Compound	Symmetry	Case	Theory	Remark	Result	measured
tetragonal Ti2Co3Ni2Al3	P4mm	-	MN15-L	doubtful	magnetic moment 0.27 μB per atom	-
monoclinic CdSnHg4Zn2Te8	Cm	-	r²SCAN	-	formation energy per atom -0.28 eV atom⁻¹	-
tetragonal Hf6Ga2B	P4/mmm	-	MACE-MPA-0 (machine-learned potential)	-	lowest optical phonon frequency at Γ (imaginary shown as negative) 52.09 cm⁻¹	-
monoclinic ordered WS0.5Te0.75Se0.75	Pm	-	HSE	doubtful: it includes the strain energy of another functional's geometry	formation energy per atom -0.46 eV atom⁻¹	-
rhombohedral Xe (xenon)	R-3m	under 4 GPa pressure	PET-OMat-S+D3(BJ) (machine-learned potential)	-	ΔH relative to FCC 1.990 meV per atom	-
cubic ZrRuCoGa	F-43m	-	r²SCAN	-	lattice parameter a 6.146 Å; calculated density 9.182 g/cm³; average nearest-neighbor distance 2.661 Å	-
cubic Cs2SeI6	Fm-3m	-	optB88-vdW	-	lowest optical phonon frequency at Γ (imaginary shown as negative) 18.71 cm⁻¹	-
monoclinic Sn2SiSe3S	Cm	Cm chemical order, 39% hetero-pairs	GGA-PBEsol	-	cell volume per atom 27.9 Å^3/atom	-
γ-magnesium hydride	Pbcn	+0.8% uniaxial strain parallel to [010]	HSE	-	lattice parameter a 4.458 Å; b 5.440 Å; lattice constant c 4.889 Å; calculated density 1.474 g/cm³; average nearest-neighbor distance 1.907 Å; shortest H–X distance (X in the first shell) 1.907 Å	MgH2 (Pbcn): a = 4.521, b = 5.438, c = 4.934 Å (295 K, powder diffraction, on the paper's own axes); unstrained MgH2 (tetragonal, P42/mnm): density = 1.45 g/cm³ (298 K)
Pb3SnSeTe2S	C2	-	HSE	-	formation energy per atom -0.44 eV atom⁻¹	-
orthorhombic Ni5Ag3	Cmmm	-	GGA-PBEsol	-	magnetic moment 0.26 μB per atom	-
orthorhombic IrGe	Pnma	strained +3.6% in shear between [100] and [001]	r²SCAN	-	average nearest-neighbor distance 2.472 Å; shortest Ge–X distance (X in the first shell) 2.460 Å; longest Ge bond length in the first coordination shell 2.630 Å	-
orthorhombic Ta4IrRhCo2	Amm2	-	r²SCAN	-	density of states N(E) averaged over approximately EF ± 0.2 eV 0.849 states/eV per atom	-
trigonal Mo2B (dimolybdenum boride)	P-31m	constrained to the Mo2C lattice	r²SCAN	-	average nearest-neighbor distance 2.120 Å; average distance from the B site to its 6 nearest neighbors 2.120 Å	-
monoclinic Ba4SiCl4	C2/m	-	GGA-PBEsol	-	lattice parameter a 15.36 Å; b 4.654 Å; lattice constant c 11.43 Å; calculated density 3.449 g/cm³; average nearest-neighbor distance 3.131 Å; β angle of the conventional unit cell 122.0 deg	-
orthorhombic HNiS2	Pmn21	-	r2SCAN+rVV10	-	computed energy gap 0.00 eV	-
CaZnSSe	P63mc	-	GGA-PBEsol	-	cell volume per atom 26.3 Å^3/atom	-
monoclinic FeCoPt4	P21/m	-	EAM (force field)	-	cell volume per atom 13.5 Å^3/atom	-
delta-Ni2Al3	P-3m1	-	AM05	-	computed energy gap 0.00 eV	-
ZrSeTe	I212121	+0.5% uniaxial strain along [010]	HSE	-	cell volume per atom 38.9 Å^3/atom	-
trigonal Co7Ni2Cu	P3m1	-	PBEsol+DMFT	-	largest local d moment surviving at long times in the paramagnet 0.818 μ_B; largest equal-time local magnetic moment of any d shell 1.627 μ_B; quasiparticle mass renormalisation 2.207	-
MgCdSi2As4	Ama2	-	r²SCAN	-	cell volume per atom 24.1 Å^3/atom	-
β-cristobalite SiO2	I-42d	+4.5% shear strain between [100] and [001]	non-SCC DFTB (tight binding)	-	energy difference ΔE with respect to the unstrained lattice 2.346 meV per atom; shear stress 1.245 GPa	-
tetragonal Ta5CoSi2	P-4m2	-	optB86b-vdW	-	cell volume per atom 15.7 Å^3/atom	-